First-principles data

When Co2FeCd (Fm-3m) is calculated with DFT-PBE, the formation energy is 0.26 eV per atom.
When Bi4Se3Te3 (P2/m) is calculated with rev-vdW-DF2, the formation energy is -0.32 eV per atom.
When Ca4F14Ni3 (P-62m) is calculated with PBE+U, the formation energy is -3.36 eV per atom.
When Au2Cu2InAg (I4mm) is calculated with DFT (LDA) (remark: doubtful: it includes the strain energy of another functional's geometry), the formation energy is 0.02 eV per atom.
We ran SCAN on FeNiO2 (C2/m) (remark: doubtful: it includes the strain energy of another functional's geometry) and found that its formation energy is -1.27 eV per atom.
When AuCl4In (C2/m) is calculated with DFT (LDA), the formation energy is -0.91 eV per atom.
We ran DFT-PBEsol on HfO4V (I-4m2) and found that its formation energy is -2.96 eV per atom.
When CaO2Sn (R3m) is calculated with DFT-PBE, the formation energy is -1.89 eV per atom.
When NaReS4 (I41/amd) is calculated with PET-MAD-S 1.6 (machine-learned potential), the formation energy is -0.49 eV per atom.
When MnO6Pb2Ti (P4/mmm) is calculated with DFT (LDA) (remark: doubtful: it includes the strain energy of another functional's geometry), the formation energy is -2.16 eV per atom.
When CdGe2Te3 (P-3m1) is calculated with DFT-r2SCAN, the formation energy is -0.13 eV per atom.
We ran optB88-vdW on CoCuNi6 (P4/mmm) (remark: doubtful: it includes the strain energy of another functional's geometry) and found that its formation energy is 0.02 eV per atom.
When O8ScV3Zn (Cc) is calculated with PBE+U, the formation energy is -2.69 eV per atom.
When corundum-type In2O3 is calculated with DFT-PBE, the formation energy is -1.50 eV per atom. As measured, it has a formation enthalpy of -925.92 kJ/mol, or -1.9193 eV/atom (α, 298 K).
We ran PET-OMat-S (machine-learned potential) on CoGePdSi (Pm) and found that its formation energy is -0.36 eV per atom.
We ran DFT (LDA) on NbAsBr (P3m1) (remark: doubtful: it includes the strain energy of another functional's geometry) and found that its formation energy is -0.55 eV per atom.
We ran PET-OMat-S (machine-learned potential) on Sn6S3Se2Te (P2/m) and found that its formation energy is -0.37 eV per atom.
We ran DFT-r2SCAN on C5Ge3 (P-43m) (remark: doubtful: it includes the strain energy of another functional's geometry) and found that its formation energy is 0.67 eV per atom.
When In2GaAlSb4 (Pm) is calculated with PET-OMat-S (machine-learned potential), the formation energy is -0.12 eV per atom.
When SiTi (I-4m2) is calculated with PET-MAD-S 1.6 (machine-learned potential), the formation energy is -0.20 eV per atom. When SiTi (Pnma) is measured, the formation enthalpy is -145 kJ/mol (direct reaction calorimetry).
We ran DFT-PBE on Ge2NiPr3 (Pnma) and found that its formation energy is -0.71 eV per atom.
We ran DFT (LDA) on GaO3Y (R32) and found that its formation energy is -2.98 eV per atom.
When InO3W (Pm-3m) (R-3c before relaxation) is calculated with LAK (remark: doubtful: it includes the strain energy of another functional's geometry), the formation energy is -1.71 eV per atom.
When AgAu2In (F-43m) is calculated with DFT-PBE (remark: doubtful: it includes the strain energy of another functional's geometry), the formation energy is -0.07 eV per atom.
When CoPt3Si4 (Pm) is calculated with DFT-r2SCAN (remark: doubtful: it includes the strain energy of another functional's geometry), the formation energy is -0.65 eV per atom.
We ran DFT (LDA) on Co2Fe4Mn (Fmm2) (remark: doubtful: it includes the strain energy of another functional's geometry) and found that its formation energy is 0.11 eV per atom.
When O4SnTi (P63mc) is calculated with MACE-MPA-0+D3(BJ) (machine-learned potential), the formation energy is -2.24 eV per atom.
When AlCr2F9 (Cmcm) is calculated with PBE+U, the formation energy is -3.32 eV per atom.
We ran rev-vdW-DF2 on Mo3Te8W (P-6m2) and found that its formation energy is -0.21 eV per atom.
When Co6Fe5Pt (Pmmm) is calculated with DFT (LDA), the formation energy is 0.03 eV per atom.
We ran SevenNet-l3i5 (machine-learned potential) on Cr3Mo2N6W (Cm) and found that its formation energy is -0.45 eV per atom.
We ran DFT-PBEsol on MnNi6Pt (P4/mmm) and found that its formation energy is -0.06 eV per atom.